Calculated properties

LiCrF4 (space group P3, No. 143) / DFT (r2SCAN) (remark: the magnetic order is undecided) / net magnetization: 0.17 Bohr magnetons per atom
MnFeNiPt2 (space group Cm, No. 8) / DFT (r2SCAN) / maximum local moment m_max: 3.84 μB / volume magnetization μ_0M: 1.43 T / magnitude of the spin polarisation of the Fermi-level density of states: 38 % / energy by which FM order is favored over the best competing order: 7 meV per magnetic atom
SbCl3F6 (space group P-1, No. 2) / r2SCAN+D4 / calculated density: 3.14 g/cc / E_compound − E_competing phases: -14 meV per atom
LiMnCrF6 (space group P321, No. 150) / r2SCAN+U / cell volume per atom: 11.4 A^3/atom
Cs2CrSe2 (space group Ibam, No. 72), u: 6.3, double counting: following, kelvin: 600 / PBEsol+DMFT at 600 K with U = 6.3 eV, paramagnetic / paramagnetic DMFT band gap: 0.0 eV / largest long-lived local moment along one axis in paramagnetic DMFT: 4.0 μB / largest equal-time local moment ⟨m_z²⟩^(1/2) from dynamical mean-field theory (DMFT): 4.12 μB
NaCrTiO4 (space group P21/m, No. 11) / DFT (LDA) / maximum local moment m_max: 2.09 μB / volume magnetization μ_0M: 0.00 T / energy by which FM order is favored over the best competing order: -57 meV per magnetic atom
GeAs (space group C2/m) / hybrid DFT (HSE06) / theoretical band gap: 1.26 eV [experiment: band gap 0.8 eV (monoclinic layered, single crystal, 77 K, scanning tunnelling spectroscopy)]
CoSbO4 (space group I41md, No. 109), spin-unpolarized / r2SCAN+U / calculated density: 6.64 g/cc
U3Pt2Si4 (space group P-62m, No. 189) / DFT (r2SCAN) / calculated density: 11.35 g/cc / E_compound − E_competing phases: 8 meV per atom / cohesive energy of the solid: 5.95 eV atom⁻¹ / DOS at E_F: 0.96 per eV per atom
Tl2O3 (space group Fddd) / DFT (r2SCAN) / net magnetization: 0.00 Bohr magnetons per atom
TiSCl (space group I-4m2, No. 119) / DFT (r2SCAN) / formation energy per atom: -1.75 eV atom⁻¹
Li2FeSiO4 (space group Pc, No. 7) / r2SCAN+U / net magnetization: 0.00 Bohr magnetons per atom